formula & symmetry & observed & theory & remark & result \\
\hline
IrMo$_{2}$B$_{6}$ & Cmcm & - & HSE & - & calculated band gap 0.00 eV \\
rock-salt SnS & Fm-3m & volume 24.39 Å³/atom (diffraction) & rev-vdW-DF2 & - & volume 24.6 Å³/atom \\
MgHf3N4 & Pm-3m & - & r²SCAN & - & density 11.36 g/cm³; energy above competing phases -18 meV/atom; cohesive energy 6.87 eV/atom; states at Fermi level 0.14 per eV per atom \\
MoKO$_{3}$ & Pm$\bar{3}$m & - & r²SCAN & - & energy of formation -2.25 eV/atom \\
Be$_{3}$SiAs$_{2}$Se$_{2}$ & P$\bar{4}$m2 & - & HSE & - & calculated least direct gap 2.11 eV; calculated band gap with spin-orbit coupling 2.00 eV \\
Hg$_{3}$CuO$_{4}$ & C2/c & - & Boltzmann equation in r²SCAN+U & without scattering by spins & ratio of the best direction's lattice thermal conductivity to the worst's at 300 K by the Boltzmann equation in r2SCAN+U 2.60; lattice thermal conductivity in its worst direction at 300 K by the Boltzmann equation in r2SCAN+U 1.68 W/(m K); mean lattice thermal conductivity in r2SCAN+U at 300 K 2.68 W/(m K) \\
Ag2MgF8 & P21/c & - & r²SCAN & - & energy of formation -1.89 eV/atom \\
Zn$_{4}$Li$_{7}$NaSe$_{4}$S$_{4}$ & P3m1 & - & r²SCAN & - & largest coupling of a shear thickness vibration 31.4 % \\